PBEsol predicts that an isolated sheet of HfMoSe2Te2 has a density of states within about 0.2 eV of the Fermi level of 0.623 states/eV per atom.

TPSS predicts that tetragonal ordered PbS0.5Se0.5 (#123) (+2% axial strain in the [001] direction) has a lowest optical phonon at the zone centre (negative if imaginary) of -48.41 cm⁻¹.

GFN1-xTB (tight binding) predicts that hexagonal GaP (ε_biax = +2% in the (10-10) plane, all other strains zero) (remark: without LO-TO splitting) has a highest zone-center phonon of 291 cm-1. Measurements on unstrained GaP (zinc blende, F-43m) find a highest zone-centre phonon of 367.3 cm⁻¹ (300 K, Raman scattering).

PBEsol gives AlN ((0001) plane strained biaxially by +1%) an energy relative to the unstrained cell of 2.805 meV/atom and a mean in-plane stress, positive in tension of 4.352 GPa.

LDA gives trigonal TaSn2S6 (#164) a density of states within about 0.2 eV of the Fermi level of 0.228 states/eV per atom.

PBEsol gives defect chalcopyrite CdGa2Se4 (I-4) (+1% biaxial strain in the (110) plane) an electron effective mass of 0.13 m_e. Experiment gives unstrained CdGa2Se4 (I-4) an electron mass of 0.14 m_e (single crystal, 13 K, analysis of measured exciton spectra).

r2SCAN gives cubic NbNiSi (#216) (remark: without LO-TO splitting) a highest zone-center phonon of 302 cm-1.

PET-OMat-S (machine-learned potential) gives rhombohedral CuFeHf2O6 (#146) a volume of 12 Å³/atom.

LDA gives orthorhombic KScTi2O6 (#38) (remark: doubtful) an electron effective mass of 2.16 m_e.

SevenNet-l3i5 (machine-learned potential) predicts that cubic AuZnAl (#216) has a longitudinal speed of sound in a polycrystal of 3.372 km/s, a transverse speed of sound in a polycrystal of 0.995 km/s and an elastic Debye temperature of 126.8 K.

MACE-MPA-0+D3(BJ) (machine-learned potential) predicts that trigonal ScGaS3 (#156) (P = 1.5 GPa) has a volume of 20 Å³/atom.

optB88-vdW predicts that hexagonal TaWS2Se2 (#187) ((0001) plane strained biaxially by +1.5%) has a volume of 21 Å³/atom.

PBEsol gives TaGe2 (I4/mmm) (+3% uniaxial strain along [100], other dimensions held) a lowest optical phonon at the zone centre (negative if imaginary) of 154.7 cm⁻¹.

r2SCAN gives cubic VRuSi (#216) a density of states within about 0.2 eV of the Fermi level of 1.449 states/eV per atom and a mean Fermi velocity of 2.368 10⁵ m/s.

SevenNet-0 (machine-learned potential) predicts that monoclinic Mn2CoNi (#10) has a volume of 11 Å³/atom.

PBEsol+SOC predicts that orthorhombic CdSbSnBr (#59) (+1.5% axial strain in the [010] direction) has a calculated band gap of 0.0 eV.

r2SCAN gives monoclinic ordered In0.75Al0.25As (#8) a volume of 27 Å³/atom.

rSCAN predicts that monoclinic GdGa3O6 (#8) (lattice fixed to that of InGa3O6) has a magnetic moment of 0.7 μB/atom.

rev-vdW-DF2 predicts that NbN (Fm-3m) has a longitudinal speed of sound in a polycrystal of 7.686 km/s, a transverse speed of sound in a polycrystal of 3.938 km/s and an elastic Debye temperature of 593.2 K. Experimentally, it has a Debye temperature of 363 K (calorimetric, heat capacity). Experimentally, NbN (hexagonal epsilon-NbN, P63/mmc) has a longitudinal speed of sound of 8.77 km/s (ceramic, 300 K, ultrasonic interferometry) and a transverse speed of sound of 4.91 km/s (ceramic, 300 K, ultrasonic interferometry).

PBEsol predicts that orthorhombic ordered Ge0.25Si0.75O2 (#65) ((001) plane strained biaxially by +0.8%) has a volume of 8 Å³/atom.

LDA predicts that monoclinic Li6F5Br (#10) has an electron effective mass of 0.72 m_e.

PET-OMAD-S (machine-learned potential) gives rhombohedral BaZrPI (#160) ((10-10) plane strained biaxially by -0.8%) a volume of 27 Å³/atom.

PET-OMat-S (machine-learned potential) gives trigonal Ir2TlSn2 (#164) a shear modulus (Hill average) of 30.58 GPa, a Young's modulus (Hill average) of 84.21 GPa, an elastic constant C11 of 160.3 GPa, an elastic constant C12 of 91.53 GPa, an elastic constant C13 of 104.0 GPa and an elastic constant C33 of 118.3 GPa.

SevenNet-0 (machine-learned potential) predicts that rhombohedral BiIn2GaSe6 (#146) has a lowest optical phonon at the zone centre (negative if imaginary) of 26.16 cm⁻¹.